{"formula": "Ni1 O4 W1", "sg": "P2/c", "lab value": "ordered moment 2.25 μB (for Ni, by neutron diffraction, on a single crystal)", "xc": "LAK", "largest spin moment on one atom [μB]": 1.700}
{"formula": "hcp Tc(10-10) slab", "sg": "P63/mmc", "case": "d_slab = 14.1 Å", "lab value": "Tc (P63/mmc): work function 4.58 eV (polycrystal)", "xc": "DFT (PBEsol)", "work function [eV]": 4.64}
{"formula": "GeSiP2", "sg": "Cm", "case": "(010) surface, 8.6 Å film", "xc": "DFT (PBEsol)", "density of states within about 0.2 eV of the Fermi level [states/eV per atom]": 0.247}
{"formula": "Ga1 In1 Se1 Te1", "sg": "R3m", "case": "free-standing 2D crystal, 1-layer", "xc": "DFT-LDA", "computed band gap [eV]": 1.52}
{"formula": "Hf1 Mo1 N2(11-20) slab", "sg": "P-6m2", "case": "d_slab = 7.4 Å", "xc": "DFT (PBE)", "remark": "doubtful: it includes the strain energy of another functional's geometry", "surface energy [J/m²]": 1.43}
{"formula": "monoclinic HfO2(010) slab", "case": "d_slab = 5.2 Å", "lab value": "HfO2 (phase not stated): electron affinity 2.5 eV", "xc": "HSE06@PBE", "electron affinity [eV]": 1.67}
{"formula": "Ga2AlAsSb2", "sg": "Imm2", "case": "(100) surface, 8.5 Å film", "xc": "DFT (PBEsol)", "electron affinity [eV]": 4.19}
{"formula": "Na2HgSn", "sg": "F-43m", "case": "Ag substituting for Hg, 1 in 8", "xc": "PBE+D3(BJ)", "density of states within about 0.4 eV of the Fermi level [states/eV per atom]": 0.169}
{"formula": "Ga2 Se1 Te1", "sg": "P3m1", "case": "free-standing 2D crystal, 3 monolayers", "xc": "DFT-LDA", "remark": "doubtful", "electron affinity [eV]": 5.11}
{"formula": "Al1 In1 O3(10-10) slab", "sg": "P63/mmc", "case": "d_slab = 8.5 Å", "xc": "PBE0@PBE", "computed band gap [eV]": 3.75}
{"formula": "Ge1 O4 Si1(100) slab", "sg": "P21", "case": "d_slab = 4.4 Å", "xc": "DFT (PBEsol)", "ionization energy [eV]": 8.37}
{"formula": "orthorhombic MgSiN2", "case": "neutral vacant N site (site 2 of 2), 32 atoms/cell", "xc": "DFT (PBEsol)", "net spin moment of the cell [μB]": 0.999, "largest spin moment on one atom [μB]": 0.137}
{"formula": "Bi1 Ga1 Ru2", "sg": "P21", "xc": "PET-OMat-S (machine-learned potential)", "shear modulus (Hill average) [GPa]": 40.52, "Young's modulus (Hill average) [GPa]": 110.7, "Poisson's ratio (Hill average)": 0.365, "longitudinal speed of sound in a polycrystal [km/s]": 4.043, "transverse speed of sound in a polycrystal [km/s]": 1.862, "elastic Debye temperature [K]": 242.5}
{"formula": "Al3 Ga1 O6", "sg": "R3", "xc": "DFT (PBEsol)", "lattice constant a [Å]": 4.832, "lattice constant c [Å]": 13.12}
{"formula": "Sc2InN3", "sg": "Immm", "case": "neutral Sc-on-In antisite, under +2.4% of biaxial strain in the (001) plane ({110} on the underlying cubic axes), 30-atom cell, from the pure elements", "xc": "DFT (PBEsol)", "formation energy [eV]": -4.50}
{"formula": "Bi1 Sb1 Se1 Te2", "sg": "Cm", "xc": "DFT (PBEsol)", "volume [Å³ per atom]": 30.8}
{"formula": "Cd1 Te2 Zn1(110) slab", "sg": "I-42d", "case": "d_slab = 11.1 Å", "xc": "HSE06 hybrid DFT", "computed smallest direct gap [eV]": 2.362}
{"formula": "Co1 Ni2 Si6(100) slab", "sg": "I4/mmm", "case": "d_slab = 5.7 Å", "xc": "DFT (PBEsol)", "work function [eV]": 5.08}
{"formula": "MAX-phase Mo2GaC", "case": "substitutional Sn impurity at the Ga site, +1.2% biaxial strain in the (0001) plane (indexed on the ordered cell), 12.5% Sn doping", "xc": "DFT-LDA", "density of states within about 0.4 eV of the Fermi level [states/eV per atom]": 0.577}
{"formula": "Ge1 Si1 Zr1(110) slab", "sg": "F222", "case": "d_slab = 6.6 Å", "xc": "DFT (PBEsol)", "mean distance to the nearest neighbour [Å]": 2.588, "distance between the film's outermost nuclei [Å]": 5.987, "shortest distance between two atoms [Å]": 2.545}
{"formula": "Pd1 Pt1 Te2(010) slab", "sg": "P21/m", "case": "d_slab = 8.0 Å", "xc": "DFT (PBE)", "density of states within about 0.2 eV of the Fermi level [states/eV per atom]": 0.415}
{"formula": "Mo1 S4 Ta1", "sg": "P-6m2", "case": "neutral antisite Ta on the Mo sublattice, relative to the pure elements, supercell of 24 atoms", "xc": "PBE+D3(BJ)", "formation energy [eV]": -0.54}
{"formula": "Mg2Zn2S3Se", "sg": "P3m1", "case": "neutral Se vacancy, 32-atom cell", "xc": "DFT (PBEsol)", "computed widest gap near the Fermi level [eV]": 1.647, "computed gap between filled and empty levels [eV]": 1.647}
{"formula": "Mo2 Si6 W1(001) slab", "sg": "C222", "case": "d_slab = 13.2 Å", "xc": "DFT (PBE)", "work function [eV]": 4.18}